Simulation summary

Task: estimate the PBE result for tetragonal germanium(IV) oxide.
Answer: unit cell dimension a 4.489 Å, unit cell dimension c 2.906 Å, density ρ 5.933 g/cm^3, mean nearest-neighbour (NN) spacing 1.900 Å, min. O–1NN distance 1.900 Å and longest O–neighbour distance in the first coordination sphere 1.950 Å
As measured, it has a = 4.396, c = 2.863 Å (tetragonal) and a density of 6.279 g/cm³ (rutile structure, 298 K).

Q: What does GW (G0W0 from PBE) give for ordered Ga0.5Al0.5P0.5Sb0.5 (space group R3m)?
A: The theoretical minimum direct energy gap is 1.128 eV.

Q: What does rSCAN give for CrMn2AlN (space group P4/mmm) (in the unit cell of CrMn2GaN)?
A: The magnetic moment per atom is 0.7 Bohr magnetons per atom.

Q: What does HSE06@PBE give for ordered Cs0.5K0.5Cl (space group R-3m) (under 2 GPa pressure)?
A: The theoretical bandgap energy is 6.6 eV.

Q: What does PBE give for TaMo5N6 (space group P3m1)?
A: The formation enthalpy is -0.3 eV per atom.

Task: estimate the r²SCAN+rVV10 result for NbPtSe4 (space group P2/m).
Answer: electronic density of states near the Fermi level (within about 0.2 eV) 0.549 states/eV per atom

Task: estimate the PBE result for ordered Mg0.5Zn0.5O (space group C2/c).
Answer: theoretical bandgap energy 2.1 eV
In the lab, Mg0.5Zn0.5O (alloy, P63mc) shows a band gap of 4.5 eV (film).

Task: estimate the PBE+U result for CsMnAlF6 (space group Imma).
Answer: formation enthalpy -3.5 eV per atom

Q: What does PBE give for LiPS3 (space group C2/m) (+1% axial strain in the [010] direction)?
A: The E_strained − E_unstrained is 0.042 meV per atom and the uniaxial stress (+ tensile, − compressive) is 0.188 GPa.

Q: What does PET-OMat-S (machine-learned potential) give for Pt4B3 (space group C2/c)?
A: The formation enthalpy is -0.1 eV per atom.

Task: estimate the r2SCAN result for Fe5Ni3Pt2 (space group R-3m).
Answer: electronic density of states near the Fermi level (within about 0.2 eV) 1.060 states/eV per atom, degree of spin polarisation around EF -70.27 % and maximum atom-resolved spin moment 3.207 μ_B

Task: estimate the PET-OMAD-S+D3(BJ) (machine-learned potential) result for wurtzite indium monoantimonide.
Answer: modulus of rigidity (Hill average) 18.07 GPa, Young's modulus E in the Hill approximation 47.43 GPa, elastic constant C11 67.41 GPa, elastic constant C12 32.39 GPa, elastic constant C13 25.54 GPa and elastic constant C33 77.14 GPa
Experimentally, InSb (F-43m) has a shear modulus of 23 GPa (isotropic average). Experimentally, InSb (zincblende, F-43m) has a Young's modulus of 61.9 GPa (isotropic polycrystal average).

Q: What does LDA give for rock salt potassium fluoride?
A: The volume per atom is 17 Å3/atom.
Experimentally, it has a volume of 19.11 Å³/atom (diffraction).

Q: What does MACE-MPA-0 (machine-learned potential) give for SrAl2SnO6 (space group R3)?
A: The modulus of rigidity (Hill average) is 80.08 GPa, the Young's modulus E in the Hill approximation is 204.6 GPa, the elastic constant C11 is 314.6 GPa, the elastic constant C12 is 120.4 GPa, the elastic constant C13 is 63.60 GPa and the elastic constant C33 is 269.4 GPa.

Q: What does PBE give for Pb2HfTiO6 (space group P4/mmm) (remark: doubtful)?
A: The conduction-band effective mass is 0.78 m0.

Task: estimate the r2SCAN result for W2NbCrN4 (space group P3m1) (+1% (0001) biaxial strain).
Answer: electronic density of states near the Fermi level (within about 0.4 eV) 0.484 states/eV per atom and average of the two in-plane principal stresses (tension taken as positive) 7.132 GPa